Simulation summary

According to r2SCAN shifted to the HSE06 gap, Li3Cu3MnO8 (space group R-3m) has a n_∞ of 2.49, an optical permittivity ε_opt of 6.19, a n(589 nm) of 2.76, an optical anisotropy Δn in the long-wavelength limit of 0.337, a 589 nm birefringence of 0.440 and an E_onset (direct absorption, α = 1/μm) of 2.80 eV. According to r2SCAN+rVV10 shifted to the HSE06 gap, C2H7N4SBr (space group P-1) has a n_∞ of 1.81, an optical permittivity ε_opt of 3.29, a n(589 nm) of 1.86, an optical anisotropy Δn in the long-wavelength limit of 0.330, a 589 nm birefringence of 0.373 and a constringence of 24. According to r2SCAN+rVV10 shifted to the HSE06 gap, Tl2CuI2F2 (space group P-1) has a n_∞ of 2.38, an optical permittivity ε_opt of 5.65, a n(589 nm) of 2.95, an optical anisotropy Δn in the long-wavelength limit of 0.503, a 589 nm birefringence of 1.443 and an E_onset (direct absorption, α = 1/μm) of 1.83 eV. At the r2SCAN+rVV10 shifted to the HSE06 gap level, C18H16N4Pt (space group C2/c) shows a n_∞ of 1.91, an optical permittivity ε_opt of 3.64, a n(589 nm) of 1.99, an optical anisotropy Δn in the long-wavelength limit of 0.303, a 589 nm birefringence of 0.392 and a constringence of 14. According to r2SCAN+rVV10 shifted to the HSE06 gap, BaZrSe2S (space group P4/mmm) has a n_∞ of 3.06, an optical permittivity ε_opt of 9.38, a n(589 nm) of 3.37, an optical anisotropy Δn in the long-wavelength limit of 0.004, a 589 nm birefringence of 0.179 and an E_onset (direct absorption, α = 1/μm) of 1.30 eV. At the r2SCAN+rVV10 shifted to the HSE06 gap level, CaYAuTe3 (space group P21/m) shows a n_∞ of 3.10, an optical permittivity ε_opt of 9.61, a n(589 nm) of 3.62, an optical anisotropy Δn in the long-wavelength limit of 0.186, a 589 nm birefringence of 0.439 and an E_onset (direct absorption, α = 1/μm) of 0.89 eV. According to r2SCAN+U shifted to the HSE06 gap, AlWO4 (space group Cmmm) has a n_∞ of 2.29, an optical permittivity ε_opt of 5.25, a n(589 nm) of 2.41, an optical anisotropy Δn in the long-wavelength limit of 0.261, a 589 nm birefringence of 0.428 and an E_onset (direct absorption, α = 1/μm) of 2.00 eV. According to r2SCAN+rVV10 shifted to the HSE06 gap, CsErSiS4 (space group P212121) has a n_∞ of 2.14, an optical permittivity ε_opt of 4.58, a n(589 nm) of 2.21, an optical anisotropy Δn in the long-wavelength limit of 0.063, a 589 nm birefringence of 0.077 and a constringence of 22. According to r2SCAN+rVV10 shifted to the HSE06 gap, NaTl2US4 (space group P2/m) has a n_∞ of 2.66, an optical permittivity ε_opt of 7.09, a n(589 nm) of 2.96, an optical anisotropy Δn in the long-wavelength limit of 0.367, a 589 nm birefringence of 0.529 and an E_onset (direct absorption, α = 1/μm) of 1.92 eV. According to r2SCAN+rVV10 shifted to the HSE06 gap, C13H11ClO3 (space group P21) has a n_∞ of 1.84, an optical permittivity ε_opt of 3.40, a n(589 nm) of 1.95, an optical anisotropy Δn in the long-wavelength limit of 0.117, a 589 nm birefringence of 0.214 and a constringence of 8.0. At the r2SCAN+U shifted to the HSE06 gap level, MgMnB2O5 (space group P-1) shows a n_∞ of 1.69, an optical permittivity ε_opt of 2.85, a n(589 nm) of 1.70, an optical anisotropy Δn in the long-wavelength limit of 0.078, a 589 nm birefringence of 0.081 and a constringence of 61. According to r2SCAN shifted to the HSE06 gap, Sr4Ti3O10 (space group I4/mmm) has a n_∞ of 2.15, an optical permittivity ε_opt of 4.61, a n(589 nm) of 2.22, an optical anisotropy Δn in the long-wavelength limit of 0.021, a 589 nm birefringence of 0.022 and a constringence of 21. Experiment gives it an electronic permittivity of 4.7 (powder, infrared reflectivity fit). At the r2SCAN shifted to the HSE06 gap level, Eu3AuO6 (space group P-1) shows a n_∞ of 2.20, an optical permittivity ε_opt of 4.82, a n(589 nm) of 2.31, an optical anisotropy Δn in the long-wavelength limit of 0.268, a 589 nm birefringence of 0.328 and a constringence of 11. At the r2SCAN+rVV10 shifted to the HSE06 gap level, ordered Cs0.5Rb0.5InBr4 (space group I-4) shows a n_∞ of 1.76, an optical permittivity ε_opt of 3.08, a n(589 nm) of 1.80, an optical anisotropy Δn in the long-wavelength limit of 0.010, a 589 nm birefringence of 0.012 and a constringence of 26. At the r2SCAN+rVV10 shifted to the HSE06 gap level, RbLaTeCl2 (space group Cmcm) shows a n_∞ of 2.09, an optical permittivity ε_opt of 4.36, a n(589 nm) of 2.22, an optical anisotropy Δn in the long-wavelength limit of 0.289, a 589 nm birefringence of 0.406 and an E_onset (direct absorption, α = 1/μm) of 1.88 eV. According to r2SCAN shifted to the HSE06 gap, Sc2Se2S (space group C2/m) has a n_∞ of 2.76, an optical permittivity ε_opt of 7.61, a n(589 nm) of 3.17, an optical anisotropy Δn in the long-wavelength limit of 0.070, a 589 nm birefringence of 0.158 and an E_onset (direct absorption, α = 1/μm) of 2.33 eV. According to r2SCAN+rVV10 shifted to the HSE06 gap, LiCa2LaSe4 (space group P2/m) has a n_∞ of 2.36, an optical permittivity ε_opt of 5.58, a n(589 nm) of 2.52, an optical anisotropy Δn in the long-wavelength limit of 0.064, a 589 nm birefringence of 0.073 and an E_onset (direct absorption, α = 1/μm) of 3.11 eV. According to r2SCAN shifted to the HSE06 gap, NaRhGeO4 (space group Imma) has a n_∞ of 2.08, an optical permittivity ε_opt of 4.31, a n(589 nm) of 2.14, an optical anisotropy Δn in the long-wavelength limit of 0.188, a 589 nm birefringence of 0.229 and a constringence of 23. At the r2SCAN+rVV10 shifted to the HSE06 gap level, Rb3SF (space group P4/mbm) shows a n_∞ of 1.77, an optical permittivity ε_opt of 3.14, a n(589 nm) of 1.84, an optical anisotropy Δn in the long-wavelength limit of 0.020, a 589 nm birefringence of 0.024 and a constringence of 15. At the r2SCAN+rVV10 shifted to the HSE06 gap level, Si2PoSe3 (space group Cm) shows a n_∞ of 2.47, an optical permittivity ε_opt of 6.11, a n(589 nm) of 2.69, an optical anisotropy Δn in the long-wavelength limit of 0.381, a 589 nm birefringence of 0.466 and an E_onset (direct absorption, α = 1/μm) of 2.36 eV. At the r2SCAN+rVV10 shifted to the HSE06 gap level, Ba3SiBr2 (space group C2/m) shows a n_∞ of 3.05, an optical permittivity ε_opt of 9.32, a n(589 nm) of 2.41, an optical anisotropy Δn in the long-wavelength limit of 0.217, a 589 nm birefringence of 0.729 and an E_onset (direct absorption, α = 1/μm) of 0.66 eV. At the r2SCAN+U shifted to the HSE06 gap level, Li4CrMoO6 (space group C2) shows a n_∞ of 2.16, an optical permittivity ε_opt of 4.67, a n(589 nm) of 2.38, an optical anisotropy Δn in the long-wavelength limit of 0.204, a 589 nm birefringence of 0.366 and an E_onset (direct absorption, α = 1/μm) of 2.10 eV. At the r2SCAN shifted to the HSE06 gap level, Rb2Ni3S4 (space group Fmmm) shows a n_∞ of 2.37, an optical permittivity ε_opt of 5.64, a n(589 nm) of 2.60, an optical anisotropy Δn in the long-wavelength limit of 0.164, a 589 nm birefringence of 0.164 and an E_onset (direct absorption, α = 1/μm) of 2.65 eV. According to r2SCAN+rVV10 shifted to the HSE06 gap, KSrScCl6 (space group P-31c) has a n_∞ of 1.65, an optical permittivity ε_opt of 2.73, a n(589 nm) of 1.68, an optical anisotropy Δn in the long-wavelength limit of 0.018, a 589 nm birefringence of 0.019 and a constringence of 38. At the r2SCAN+U+rVV10 shifted to the HSE06 gap level, NaTlFe2I8 (space group C2/m) shows a n_∞ of 2.15, an optical permittivity ε_opt of 4.64, a n(589 nm) of 2.63, an optical anisotropy Δn in the long-wavelength limit of 0.069, a 589 nm birefringence of 0.178 and an E_onset (direct absorption, α = 1/μm) of 2.15 eV. At the r2SCAN+U shifted to the HSE06 gap level, Rh2O3(II)-type Cr2O3 shows a n_∞ of 2.29, an optical permittivity ε_opt of 5.25, a n(589 nm) of 2.36, an optical anisotropy Δn in the long-wavelength limit of 0.043, a 589 nm birefringence of 0.050 and a constringence of 25. Experiment gives Cr2O3 (R-3c) a refractive index of 2.551 (visible) and an electronic permittivity of 6.5 (square of refractive index). According to r2SCAN shifted to the HSE06 gap, MgAl2O4 (space group Imma) has a n_∞ of 1.68, an optical permittivity ε_opt of 2.82, a n(589 nm) of 1.69, an optical anisotropy Δn in the long-wavelength limit of 0.002, a 589 nm birefringence of 0.002 and a constringence of 78. Measurements on MgAl2O4 (Fd-3m) find an electronic permittivity of 2.96 (square of refractive index). Measurements on MgAl2O4 (cubic spinel, Fd-3m) find a refractive index of 1.72 (ceramic). According to r2SCAN shifted to the HSE06 gap, Ca6Ge2O (space group Fm-3m) has a n_∞ of 3.73, an optical permittivity ε_opt of 13.9, a n(589 nm) of 3.54, an E_onset (direct absorption, α = 1/μm) of 0.83 eV, a calculated optical absorption onset relative to E_g of 0.05 eV and an E_onset (direct absorption, α = 10/μm) of 1.28 eV. At the r2SCAN+rVV10 shifted to the HSE06 gap level, C14H20N4S (space group P21) shows a n_∞ of 1.88, an optical permittivity ε_opt of 3.53, a n(589 nm) of 2.04, an optical anisotropy Δn in the long-wavelength limit of 0.106, a 589 nm birefringence of 0.245 and a constringence of 4.4. At the r2SCAN+U shifted to the HSE06 gap level, Sr3Ni2O6 (space group R-3c) shows a n_∞ of 2.18, an optical permittivity ε_opt of 4.74, a n(589 nm) of 2.31, an optical anisotropy Δn in the long-wavelength limit of 0.100, a 589 nm birefringence of 0.126 and a constringence of 9.4. According to r2SCAN+U+rVV10 shifted to the HSE06 gap, Cs3Rb3MnCl8 (space group R-3m) has a n_∞ of 1.56, an optical permittivity ε_opt of 2.43, a n(589 nm) of 1.58, an optical anisotropy Δn in the long-wavelength limit of 0.006, a 589 nm birefringence of 0.006 and a constringence of 46. According to r2SCAN shifted to the HSE06 gap, ordered Rb0.25K0.25Na0.5Li3SiO4 (space group I4/m) has a n_∞ of 1.59, an optical permittivity ε_opt of 2.52, a n(589 nm) of 1.60, an optical anisotropy Δn in the long-wavelength limit of 0.011, a 589 nm birefringence of 0.012 and a constringence of 68.